- V2Cu3Pd3 in Fmmm: optB88-vdW calculated energy band gap 0.00 eV
- post-perovskite MgGeO3 in No. 63: MN15 calculated energy band gap 7.12 eV [observed: MgGeO3 (Pbca): optical gap = 5.68 eV (polycrystal, 295 K, diffuse reflectance)]
- Ge in No. 166: GGA-PBEsol unit-cell edge length a 3.791 angstrom, c 4.578 angstrom, theoretical density 6.349 g cm⁻³, avg. NN distance r_NN 2.668 angstrom [observed: Ge (Fd-3m): density = 5.323 g/cm³ (at STP)]
- Ag1 Au2 Pd4 in No. 12: SCAN+rVV10 (remark: doubtful: it includes the strain energy of another functional's geometry) configurational energy (C2/c ordering taken as zero) -0.091 meV/atom
- Ni3 Pt1 in No. 139, spins alternating (100) planes: PBEsol+SOC total magnetic moment per atom 0.00 Bohr magnetons per atom [observed: Ni0.75Pt0.25 (alloy): saturation moment per atom = 0.44 μB]
- Ba2 La1 O6 Ta1 in No. 148: GGA-PBEsol (remark: doubtful: the cell's symmetry or starting geometry may have kept it from a lower structure) hole eff. mass (directional harmonic avg.) 1.624 m₀
- Bi1 Fe1 O6 Y2 in No. 146: PBEsol+SOC (remark: not the ground state) maximum site-projected spin moment 3.920 Bohr magnetons, maximum on-site orbital magnetic moment (absolute value) 0.023 Bohr magnetons
- ordered Al0.8Ga0.2As in No. 82: LAK (remark: doubtful: it includes the strain energy of another functional's geometry) formation energy from the elements -0.56 eV per atom
- Hf1 Pt1 S6 Zr1 in No. 8: r²SCAN+rVV10 B_0 37 GPa
- C4H12CdI2N4Se4 in No. 43: HSE06+D3(BJ) calculated energy band gap 2.99 eV
- ordered Ga0.75Al0.25As0.25Sb0.75 in No. 160: SevenNet-l3i5 (machine-learned potential) stiffness matrix element C44 17.78 GPa, Poisson's ratio ν_H in the Hill approximation 0.285, empirically predicted hardness H_V 2.902 GPa, longitudinal sound velocity v_l (polycrystalline) 3.578 km/s, S-wave velocity of the polycrystalline material 1.963 km/s, Debye temperature derived from elastic moduli 214.2 K
- Fe3 Se4 in No. 12, -3% uniaxial strain along [100], other dimensions held: GGA-PBEsol total magnetic moment per atom 0.27 Bohr magnetons per atom [observed: unstrained Fe3 Se4 (C2/m): saturation moment per atom = 0.1671 μB (powder, experimental value quoted from Tewari 2020)]
- K1 O3 Ta1 in No. 221, +0.5% biaxial strain in the (110) plane: MACE-MPA-0 (machine-learned potential) volume per atom 13.2 Å³/atom [observed: unstrained K1 O3 Ta1 (Pm-3m): volume = 12.69 Å³/atom (298 K, diffraction)]
- Ca2 Ga2 O5 in No. 46, -2% biaxial strain in the (001) plane: HSEsol calculated energy band gap 4.19 eV
- Au2 Ni5 Rh4 in No. 2, on the lattice of Co2Rh4Ni5: r²SCAN D(E) averaged from about 0.4 eV below to about 0.4 eV above E_F 1.108 states/eV per atom, spin polarization near E_F -27.91 %, maximum site-projected spin moment 0.762 Bohr magnetons
- Co1 Ge1 Ti1 in No. 186: r²SCAN softest optical mode frequency at q = 0 (negative if unstable) 134.4 cm^-1
- Br1 H3 Li1 N1 in No. 4: HSE06+D3 theoretical density 2.177 g cm⁻³, avg. NN distance r_NN 1.434 angstrom, unit-cell edge length a 4.074 angstrom, b 5.727 angstrom, c 7.037 angstrom
- Cd1 Hg3 Se3 Te3 Zn2 in No. 8: PET-MAD-S 1.6 (machine-learned potential) formation energy from the elements -0.45 eV per atom
- Mg1 Pb1 S1 Se1 in No. 160, R3m order with 50% unlike pairs: SevenNet-0 (machine-learned potential) configurational energy (R-3m ordering taken as zero) -10.91 meV/atom
- ordered SrSe0.25Te0.75 in No. 65: MVS hole eff. mass (directional harmonic avg.) 0.442 m₀
- Cr2 Sb1 Te6 in No. 162: GGA-PBEsol unit-cell edge length a 7.004 angstrom, c 5.644 angstrom, theoretical density 6.865 g cm⁻³, avg. NN distance r_NN 2.713 angstrom
- C10H8Cl2F2N2Pt in No. 2: PET-OMAD-S+D3(BJ) (machine-learned potential) volume per atom 11.3 Å³/atom [observed: volume = 11.95 Å³/atom (150 K, diffraction)]
- C5H7F2N5 in No. 62: r²SCAN+D3(BJ)+SOC volume per atom 8.8 Å³/atom
- Au4 Hf1 Sc5 in No. 123: r²SCAN stiffness matrix element C33 136.8 GPa, stiffness matrix element C44 57.64 GPa, Poisson's ratio ν_H in the Hill approximation 0.314, longitudinal sound velocity v_l (polycrystalline) 4.079 km/s, S-wave velocity of the polycrystalline material 2.125 km/s, Debye temperature derived from elastic moduli 260.1 K